[SevenNet-0 (machine-learned potential)] alpha-PbO2-type GeO2 [Pbcn]: volume = 9.5 Å³ per atom [measured: GeO2 (P42/mnm): volume = 9.20 Å³/atom (diffraction)]
[GGA-PBEsol] TaCo2Ni [R-3m]: volume = 11.6 Å³ per atom
[GFN1-xTB (tight binding)] wurtzite SiC: volume = 11.3 Å³ per atom [measured: volume = 10.34 Å³/atom (diffraction)]
[GGA-PBEsol] Al3Ga2P2As3 [R3m]: volume = 21.8 Å³ per atom
[MACE-MPA-0 (machine-learned potential)] Zn2CuNi [P4/mmm]: volume = 12.6 Å³ per atom
[GGA-PBE] NbAlO4 [Cmc21]: volume = 12.3 Å³ per atom
[MACE-MPA-0 (machine-learned potential)] Sn2ZrPb3O9 [Cm]: volume = 14.7 Å³ per atom
[PET-OMat-S (machine-learned potential)] TaFePb2O6 [P4/mmm] (remark: not the ground state): volume = 13.2 Å³ per atom
[GGA-PBE] MoTaN2 [P-3m1]: volume = 10.5 Å³ per atom
[DFT-LDA] ringwoodite (Mg2SiO4): volume = 9.2 Å³ per atom [measured: volume = 9.36 Å³/atom (diffraction)]
[GGA-PBEsol] GaSc2InO6 [R3]: volume = 11.4 Å³ per atom
[GGA-PBEsol] oP10-FeB4: volume = 7.0 Å³ per atom [measured: volume = 7.28 Å³/atom (diffraction)]
[PET-OMAD-S (machine-learned potential)] WO3 [R-3m]: volume = 13.8 Å³ per atom [measured: WO3 (P21/c): volume = 13.24 Å³/atom (diffraction)]
[SevenNet-0 (machine-learned potential)] AuAsO3 [C2/c]: volume = 20.5 Å³ per atom
[SevenNet-0+D3(BJ) (machine-learned potential)] wolframite-type TaScO4 [P2/c]: volume = 11.8 Å³ per atom
[PET-OMat-S (machine-learned potential)] TiZrSi2 [Pmn21]: volume = 16.4 Å³ per atom
[PET-MAD-S 1.6 (machine-learned potential)] InGa2Al2Sb5 [R3m]: volume = 30.3 Å³ per atom
[r²SCAN] GaInCdS4 [Ama2]: volume = 24.8 Å³ per atom [measured: GaInCdS4 (P3m1): volume = 24.13 Å³/atom (diffraction)]
[r²SCAN] NbTaSc2O8 [I-4]: volume = 11.0 Å³ per atom
[PET-OMAD-S (machine-learned potential)] Sn3Si5 [P1]: volume = 24.9 Å³ per atom
[PET-MAD-S 1.6 (machine-learned potential)] YInSc2N4 [Pmm2]: volume = 12.5 Å³ per atom
[MACE-MPA-0 (machine-learned potential)] Ti4LaSr2NaO12 [P-42m]: volume = 12.0 Å³ per atom
[MACE-MPA-0 (machine-learned potential)] Ta3Sb [Pm-3n]: volume = 18.5 Å³ per atom [measured: volume = 18.24 Å³/atom (diffraction)]
[PET-MAD-S 1.6 (machine-learned potential)] SnGe [Pmm2]: volume = 29.1 Å³ per atom